Simulation summary

hexagonal LaCuO<sub>2</sub> [No. 194]
functional: DFT-r2SCAN
mean linear thermal expansion at 300 K in the full quasi-harmonic approximation by r2SCAN: 3.4 10⁻⁶/K
share of the positive part of the expansion at 300 K that modes with a negative Grüneisen parameter cancel, by r2SCAN: 48 %
lowest thermal expansion in any direction at 300 K by r2SCAN: 3.1 10⁻⁶/K
highest thermal expansion in any direction at 300 K by r2SCAN: 3.6 10⁻⁶/K

theta-Al2O3 [C2/m]
functional: DFT-r2SCAN
mean linear thermal expansion at 300 K in the full quasi-harmonic approximation by r2SCAN: 4.6 10⁻⁶/K
share of the positive part of the expansion at 300 K that modes with a negative Grüneisen parameter cancel, by r2SCAN: 1 %
measured: Al2O3 (phase not stated): linear thermal expansion coefficient = 9 10⁻⁶/K (approximate value)

CaThTa2O8 [C2]
functional: DFT-r2SCAN
mean linear thermal expansion at 300 K in the full quasi-harmonic approximation by r2SCAN: 10.1 10⁻⁶/K
share of the positive part of the expansion at 300 K that modes with a negative Grüneisen parameter cancel, by r2SCAN: 0.00 %
lowest thermal expansion in any direction at 300 K by r2SCAN: -3.6 10⁻⁶/K
highest thermal expansion in any direction at 300 K by r2SCAN: 18.8 10⁻⁶/K

orthorhombic AlAsO<sub>4</sub> (aluminum arsenate) [No. 65]
functional: DFT-r2SCAN
mean linear thermal expansion at 300 K in the full quasi-harmonic approximation by r2SCAN: 6.2 10⁻⁶/K
share of the positive part of the expansion at 300 K that modes with a negative Grüneisen parameter cancel, by r2SCAN: 0.00 %
ratio of the lattice thermal conductivity to the linear expansion at 300 K in r2SCAN: 8.21 MW/m

cubic Ge<sub>3</sub>N<sub>4</sub> (germanium nitride) [No. 220]
functional: DFT-r2SCAN
mean linear thermal expansion at 300 K in the full quasi-harmonic approximation by r2SCAN: 2.7 10⁻⁶/K
share of the positive part of the expansion at 300 K that modes with a negative Grüneisen parameter cancel, by r2SCAN: 2 %

zinc silicate-II
functional: DFT-r2SCAN
mean linear thermal expansion at 300 K in the full quasi-harmonic approximation by r2SCAN: 2.3 10⁻⁶/K
share of the positive part of the expansion at 300 K that modes with a negative Grüneisen parameter cancel, by r2SCAN: 38 %
measured: Zn2SiO4 (R-3): linear thermal expansion coefficient = 3.2 10⁻⁶/K (ceramic, 293 to 1273 K)

tetragonal HfSiO<sub>4</sub> (hafnium silicate) [No. 141]
functional: DFT-r2SCAN
mean linear thermal expansion at 300 K in the full quasi-harmonic approximation by r2SCAN: 2.8 10⁻⁶/K
share of the positive part of the expansion at 300 K that modes with a negative Grüneisen parameter cancel, by r2SCAN: 15 %
ratio of the lattice thermal conductivity to the linear expansion at 300 K in r2SCAN: 7.24 MW/m
measured: linear thermal expansion coefficient = 3.6 10⁻⁶/K (298 to 1573 K, XRD)

Cu3In [P63/mmc]
functional: DFT-r2SCAN
mean linear thermal expansion at 300 K in the full quasi-harmonic approximation by r2SCAN: 21.2 10⁻⁶/K
share of the positive part of the expansion at 300 K that modes with a negative Grüneisen parameter cancel, by r2SCAN: 0.00 %

hexagonal Nd<sub>2</sub>Cd<sub>3</sub>Zn<sub>3</sub>Ge<sub>3</sub> [No. 189]
functional: DFT-r2SCAN
mean linear thermal expansion at 300 K in the full quasi-harmonic approximation by r2SCAN: 18.4 10⁻⁶/K
share of the positive part of the expansion at 300 K that modes with a negative Grüneisen parameter cancel, by r2SCAN: 0.00 %
product of Young's modulus and the square of r2SCAN's mean linear expansion at 300 K: 34.3 J/(m³ K²)

tetragonal La<sub>2</sub>NiN<sub>2</sub> [No. 139]
functional: DFT-r2SCAN
mean linear thermal expansion at 300 K in the full quasi-harmonic approximation by r2SCAN: 8.6 10⁻⁶/K
share of the positive part of the expansion at 300 K that modes with a negative Grüneisen parameter cancel, by r2SCAN: 1 %
mismatch between 8 × 10⁻⁶/K and the mean linear thermal expansion from 300 to 1000 K by r2SCAN: 1.1 10⁻⁶/K

cubic RuPdAs<sub>6</sub> [No. 201]
functional: DFT-r2SCAN
mean linear thermal expansion at 300 K in the full quasi-harmonic approximation by r2SCAN: 7.7 10⁻⁶/K
share of the positive part of the expansion at 300 K that modes with a negative Grüneisen parameter cancel, by r2SCAN: 0.00 %

zircon-type YAsO4 [I41/amd]
functional: DFT-r2SCAN
mean linear thermal expansion at 300 K in the full quasi-harmonic approximation by r2SCAN: 3.9 10⁻⁶/K
share of the positive part of the expansion at 300 K that modes with a negative Grüneisen parameter cancel, by r2SCAN: 17 %

orthorhombic CaPt<sub>3</sub>O<sub>6</sub> [No. 65]
functional: DFT-r2SCAN
mean linear thermal expansion at 300 K in the full quasi-harmonic approximation by r2SCAN: 5.3 10⁻⁶/K
share of the positive part of the expansion at 300 K that modes with a negative Grüneisen parameter cancel, by r2SCAN: 2 %
ratio of the lattice thermal conductivity to the linear expansion at 300 K in r2SCAN: 8.24 MW/m

MgMnNi4Ge2 [Fd-3m]
functional: DFT-r2SCAN
mean linear thermal expansion at 300 K in the full quasi-harmonic approximation by r2SCAN: 19.8 10⁻⁶/K
share of the positive part of the expansion at 300 K that modes with a negative Grüneisen parameter cancel, by r2SCAN: 0.00 %

Dy3Mg13 [Pm-3m]
functional: DFT-r2SCAN
mean linear thermal expansion at 300 K in the full quasi-harmonic approximation by r2SCAN: 19.9 10⁻⁶/K
share of the positive part of the expansion at 300 K that modes with a negative Grüneisen parameter cancel, by r2SCAN: 0.00 %

AlB2-type yttrium diboride [No. 191]
functional: DFT-r2SCAN
mean linear thermal expansion at 300 K in the full quasi-harmonic approximation by r2SCAN: 6.8 10⁻⁶/K
share of the positive part of the expansion at 300 K that modes with a negative Grüneisen parameter cancel, by r2SCAN: 0.00 %
thermal pressure coefficient from 300 to 1000 K by r2SCAN: 4.11 MPa/K
measured: linear thermal expansion coefficient = 9.4 10⁻⁶/K (in the basal plane, 300 to 900 K)